At the DFT-r2SCAN level, BaCdBiF [P4/nmm, No. 129] (+2% uniaxial strain along [001]) shows a lowest optical-branch frequency at the BZ center (negative for an imaginary mode) of 36.62 cm-1.
At the PET-OMat-S (machine-learned potential) level, PdAg₂Sn [Fm3̄m, No. 225] shows a lowest optical-branch frequency at the BZ center (negative for an imaginary mode) of 91.55 cm-1.
At the rSCAN level, Na₄MnN₂S [P4/mmm, No. 123] (at 6 GPa) shows a DOS near E_F (about ±0.2 eV) of 0.223 states/eV per atom.
According to DFT (LDA), a two-dimensional structure of lead monoxide (-1% biaxial strain in its plane) has an energy difference ΔE with respect to the unstrained lattice of 1.527 meV atom⁻¹ and an average in-plane stress σ_2D (+ tensile, − compressive) of -0.651 N/m.
According to AM05, TiHfCN [P4/mmm, No. 123] (+2% biaxial strain in the (001) plane) has a DOS near E_F (about ±0.2 eV) of 0.286 states/eV per atom and an average band velocity magnitude at E_F of 6.825 10⁵ m/s.
According to PBE+D3(BJ), InGa₃Te₄ [P3m1, No. 156] has an enthalpy of formation of -0.28 eV atom⁻¹.
At the DFT-PBE level, InAlN₂ [R3m, No. 160] (-0.8% uniaxial strain along [0001]) shows an average lateral strain of 0.186 %.
At the DFT-PBEsol level, YGa₃ [Pm3̄m, No. 221] (on the lattice of ScGa3) (remark: without LO-TO splitting) shows a maximum zone-center phonon frequency (no LO-TO splitting) of 256 cm-1.
According to DFT-r2SCAN, AlNbRu₆ [P4/mmm, No. 123] (+2.4% biaxial strain in the (001) plane) has an ε_⊥ (normal to the (001) plane) of -3.382 %.
At the DFT-r2SCAN level, rhombohedral BaTiO3 [R3m] (remark: doubtful: it includes the strain energy of another functional's geometry) shows an energy relative to the Amm2 phase of -0.39 meV atom⁻¹.
At the Stillinger-Weber (force field) level, Hg5STe4 [R3m] shows an elastic modulus C44 of 13.96 GPa, a Poisson's ratio (Hill) of 0.350, a speed of sound (longitudinal, polycrystalline) of 2.879 km s⁻¹, a speed of sound (shear waves, polycrystal) of 1.384 km s⁻¹ and an elastic Debye temperature θ_D of 146.3 K.
At the AM05 level, Cs₄SeS₄ [P4̄3m, No. 215] (remark: doubtful) shows an orientationally averaged effective hole mass (harmonic average) of 6.855 m_0.
At the PBE+U level, Cd₂MnB₂O₆ [P1̄, No. 2] shows an average volume per atom of 12.3 Å³ per atom.
According to PET-OMat-S (machine-learned potential), AgIn [R3̄m, No. 166] has an average volume per atom of 21.4 Å³ per atom.
At the PBE+D3(BJ) level, TiMo₃Se₄Te₄ [P3m1, No. 156] (+2% biaxial strain in the (0001) plane, other dimensions held) shows a DOS near E_F (about ±0.4 eV) of 0.318 states/eV per atom, an energy difference ΔE with respect to the unstrained lattice of 8.402 meV atom⁻¹ and a mean in-plane normal stress in the tension-positive convention of 3.084 GPa.
According to DFT-HSE06, Ge₃Sn₃N₈ [Cc, No. 9] has a calculated smallest direct gap of 2.291 eV.
According to DFT (LDA), cubic potassium niobium oxide (+2.4% uniaxial strain along [111], other dimensions held) has a lowest optical-branch frequency at the BZ center (negative for an imaginary mode) of -164.7 cm-1.
According to PBE+D3(BJ), Pb₂CdI₆ [P3m1, No. 156] has a calculated energy gap of 1.92 eV.
According to DFT-PBEsol, ruthenium metal has a bulk modulus of 351 GPa. In the lab, it shows a bulk modulus of 320.8 GPa (hcp).
At the DFT-r2SCAN level, Hf₃ZrO₈ [P1, No. 1] (+1.5% biaxial strain in the (001) plane) shows a calculated energy gap of 4.50 eV.
According to rigid-ion Morse (force field), MgZn₃O₄ [Amm2, No. 38] (-2% uniaxial strain along [010]) has an energy difference ΔE with respect to the unstrained lattice of 1.555 meV atom⁻¹ and a stress along the uniaxial loading direction (positive for tension) of -1.966 GPa.
At the DFT (LDA) level, InTe [P63/mmc] shows an average volume per atom of 33.4 Å³ per atom. In experiments on InTe (Fm-3m), the volume is 29.22 Å³/atom (diffraction).
According to SCAN, zirconium diselenide [P4₂/nmc, No. 137] (remark: doubtful: it includes the strain energy of another functional's geometry) has an energy relative to the Pca21 phase of 137.8 meV atom⁻¹.
At the DFT-PBEsol level, IrPt₂NiSi₄ [Pm, No. 6] (-1.5% biaxial strain in the (001) plane) shows a largest Ni–ligand distance in the first coordination shell of 2.886 Å and an ε_⊥ (normal to the (001) plane) of 1.395 %.
According to DFT-PBE, Sr₂HfSnO₆ [Fm3̄m, No. 225] (at 4 GPa) (remark: without LO-TO splitting) has a maximum zone-center phonon frequency (no LO-TO splitting) of 840 cm-1.
According to DFT-r2SCAN, Si₂GeSn [P4̄m2, No. 115] (-3% uniaxial strain along [001]) has a lowest optical-branch frequency at the BZ center (negative for an imaginary mode) of 80.08 cm-1.
At the MACE-MPA-0 (machine-learned potential) level, Co₃Ag₂Cu [P3m1, No. 156] (-0.8% biaxial strain in the (0001) plane) shows an energy difference ΔE with respect to the unstrained lattice of 1.732 meV atom⁻¹ and a mean in-plane normal stress in the tension-positive convention of -2.588 GPa.
According to LDA (VWN), hcp Pt [P63/mmc] has a calculated energy gap of 0.00 eV. In the lab, Pt (Fm-3m) shows a band gap of 0 eV (a metal, no gap).
According to r²SCAN+D3(BJ), SnPtS₄ [P3m1, No. 156] (+1.6% biaxial strain in the (0001) plane) (remark: doubtful) has an orientationally averaged effective hole mass (harmonic average) of 1.493 m_0.
According to EAM (force field), Fe2Co2PdNi3 [Pmm2] has an average volume per atom of 11.7 Å³ per atom.
At the PBE0 level, KLaTi2O6 [Fm-3m] (remark: doubtful: it includes the strain energy of another functional's geometry) shows a total energy with respect to the Amm2-ordered phase of 61.88 meV atom⁻¹.
At the DFT (LDA) level, NaCuF2 [P4/mmm] shows an average band velocity magnitude at E_F of 1.941 10⁵ m/s, a G_Hill of 20.88 GPa, an E_Hill of 58.10 GPa, an elastic modulus C11 of 107.3 GPa, an elastic modulus C12 of 92.37 GPa and an elastic modulus C13 of 62.50 GPa.